First-principles data

B1 SiC; rSCAN (remark: doubtful: it includes the strain energy of another functional's geometry); formation enthalpy: 0.5 eV atom⁻¹ [measured: SiC (phase not stated): formation enthalpy -65.3 kJ/mol (298 K)]
In2AlGaO6 (R-3, no. 148), at 15 GPa; GGA-PBE; directional harmonic mean hole mass ⟨1/mh*⟩⁻¹: 1.439 m0
Ag3Cl2Br (P-6m2, no. 187); GGA-PBE; formation enthalpy: -0.4 eV atom⁻¹
SnSiO4 (Pmmm, no. 47); GW (G0W0 from PBE); theoretical electronic band gap: 3.8 eV
KLuS2 (R-3m, no. 166), -1.5% biaxial strain in the (10-10) plane; r2SCAN meta-GGA; length of lattice vector a: 3.962 Å; lattice constant c: 21.58 Å; ρ_calc: 4.781 g/cm³; mean NN distance: 2.798 Å; minimum first-shell distance around K: 3.126 Å; largest K–ligand distance in the first coordination shell: 3.134 Å [measured: unstrained KLuS2 (R-3m): a = 3.949 Å (X-ray diffraction)]
InGaAsSb (P2221); GGA-PBE; E − E(Pmm2 ordering): 0.615 meV per atom
CsCl-type NiMn, +4.5% shear strain between [001] and [110]; DFT-LDA; magnetic moment: 2.0 Bohr magnetons per atom
Al2NP (P3m1, no. 156); PBEsol+D3(BJ) (remark: without LO-TO splitting); maximum zone-center phonon frequency (no LO-TO splitting): 653 cm-1